First-principles data

r²SCAN+rVV10 run on CoSe [R3̄m, no. 166] finished: atomic volume = 18.1 A^3/atom [expt.: CoSe (P63/mmc): volume 15.12 Å³/atom (diffraction)]
Stillinger-Weber (force field) run on CdZn₄S₃Se₂ [I4̄m2, no. 119] finished: atomic volume = 21.9 A^3/atom
r²SCAN run on GePtO₄ [Cmmm, no. 65] finished: atomic volume = 10.1 A^3/atom
PET-MAD-S 1.6 (machine-learned potential) run on Fr₄HgAs₂ [C2/m, no. 12] finished: atomic volume = 48.0 A^3/atom
PET-OMat-S (machine-learned potential) run on Y₂Ge₅ [Pmmn, no. 59] finished: atomic volume = 21.2 A^3/atom
r²SCAN run on YScTe₄ [C2/c, no. 15] finished: atomic volume = 29.7 A^3/atom
HSE06 run on CaMg₂S₃ [P3̄m1, no. 164] finished: atomic volume = 19.3 A^3/atom
r²SCAN run on Co3Ga [I4/mmm] finished: atomic volume = 11.6 A^3/atom